crystal; symmetry; theory; V/N [A^3/atom]; experimental value
Ba-Pd-Pb compound BaPd₂Pb₂; P4/nmm; r2SCAN meta-GGA; 26.2; -
PbBi₂S₄ (lead bismuth sulfide); R3̄m; r2SCAN+rVV10; 26.1; PbBi2S4 (Pnma): volume = 25.19 Å³/atom (diffraction)
KCaAs (potassium calcium arsenide); P4/nmm; HSEsol; 32.6; -
Mn₅B₂P; I4/mcm; DFT (PBE); 9.7; -
Nd₃O₃(BO₃); Cmc2₁; DFT (PBE); 14.6; -
Cs-Zn-Sn compound Cs₂ZnSn; I4/m; r2SCAN meta-GGA; 47.7; -
GdAl₂Ge₂ (gadolinium aluminum germanide); P3̄m1; r2SCAN meta-GGA; 21.0; -
RbAs (rubidium arsenide); P2₁2₁2₁; HSEsol; 33.7; volume = 34.27 Å³/atom (diffraction)